trigonal Ge2SbGaTe5 in P3m1, #156, +2% biaxial strain in (0001), no Poisson relaxation | vdW-DF-C09 (remark: doubtful) | N(E) within ~0.2 eV of EF 0.248 states/eV per atom
rhombohedral PdAuAgBi in R-3m, #166, pressure: 10 GPa | LDA | N(E) within ~0.2 eV of EF 0.278 states/eV per atom
trigonal C2Si in P3m1, #156, (0001) in-plane biaxial strain of -2.4% | CHGNet 0.3.0 (machine-learned potential) | energy relative to the unstrained structure 14.15 meV per atom | mean in-plane stress σ∥ (positive = tensile) -12.03 GPa
trigonal ordered ReS1.5Se0.5 in P3m1, #156, pressure: 1.5 GPa | GGA-PBEsol | calculated bandgap 0.00 eV
cubic Ti2ReRu in Fm-3m, #225 | GGA-PBE | N(E) within ~0.2 eV of EF 0.747 states/eV per atom | Fermi velocity averaged over the Fermi surface 4.511 10⁵ m/s
rhombohedral Zn7S4Se3 in R3m, #160, (0001) in-plane biaxial strain of +0.8% | GGA-PBEsol | calculated bandgap 1.37 eV
pyrochlore Bi2Sn2O7 in Fd-3m, #227, pressure: 1.5 GPa | SevenNet-0 (machine-learned potential) | volume 13.9 Å³/atom
cubic SnC7 in P-43m, #215 | LDA | directionally averaged hole effective mass (harmonic mean) 0.373 m0
trigonal CoAgCu2Al6 in P3m1, #156, [1-100]–[11-20] shear strain: +2.25% | PET-OMAD-S (machine-learned potential) | energy relative to the unstrained structure 1.336 meV per atom | shearing stress (τ) 1.279 GPa
rhombohedral PbTiTe3 in R3m, #160 | rev-vdW-DF2 | formation energy per atom -0.47 eV atom⁻¹
Ta2WPtSi4 in Pm | PET-OMat-S (machine-learned potential) | shear modulus (VRH average) 46.29 GPa | polycrystalline Young's modulus (Hill) 128.7 GPa
TiZrS4 in P-3m1 | SevenNet-l3i5+D3(BJ) (machine-learned potential) | volume 20.1 Å³/atom
HfS2 in P63mc | GGA-PBE | CBM effective mass 0.59 m0
orthorhombic AlBN2 in Imm2, #44 | PBE+D3(BJ) | calculated smallest valence-to-conduction band gap at the same k-point 2.716 eV
orthorhombic Ru3Pt in Pmm2, #25 | PET-OMAD-S (machine-learned potential) | formation energy per atom 0.06 eV atom⁻¹
TaWTe4 in P-6m2, -2% biaxial strain in the (0001) plane | rev-vdW-DF2 | strain component in the direction normal to (0001) 1.041 %
HfVTi2Si4 in Pmm2 | r²SCAN | formation energy per atom -0.44 eV atom⁻¹
tetragonal BTiN2Cl in I-4m2, #119 | r²SCAN | formation energy per atom -1.00 eV atom⁻¹
monoclinic PbGe2SiO8 in P2, #3, lattice parameters set to SnGe2SiO8 values | GGA-PBE | lowest optical phonon frequency at Γ (imaginary shown as negative) 120.4 1/cm
monoclinic Ge2Sb2Te5 in Cm, #8, (100) in-plane biaxial strain of +1.2% | r²SCAN | unit-cell edge length a 13.68 Å | unit-cell parameter b 6.156 Å | lattice parameter c 9.705 Å | density 5.848 g/cm³ | average nearest-neighbor distance ⟨dNN⟩ 2.813 Å | shortest Te–neighbor distance in the first coordination shell 2.702 Å [measured: unstrained Ge2Sb2Te5 (trigonal, P-3m1): density = 6.441 g/cm³ (X-ray density)]
hexagonal PbTe in P63/mmc, #194, (0001) in-plane biaxial strain of -4.5% | GFN1-xTB (tight binding) (remark: without LO-TO splitting) | highest-frequency Γ mode without LO–TO splitting 169 1/cm [measured: unstrained PbTe (rocksalt, Fm-3m): highest zone-centre phonon = 31.46 cm⁻¹ (296 K, inelastic neutron scattering)]
rock-salt HoAs | MS2 (remark: doubtful: the cell isn't fully relaxed) | magnetic moment 1.90 μ_B/atom
Y3InN4 in C2/m, C2/m order with 46% unlike pairs | MACE-MPA-0+D3(BJ) (machine-learned potential) | volume 14.0 Å³/atom
hexagonal HfZr2N3 in P-6m2, #187 | GGA-PBE | N(E) within ~0.4 eV of EF 0.256 states/eV per atom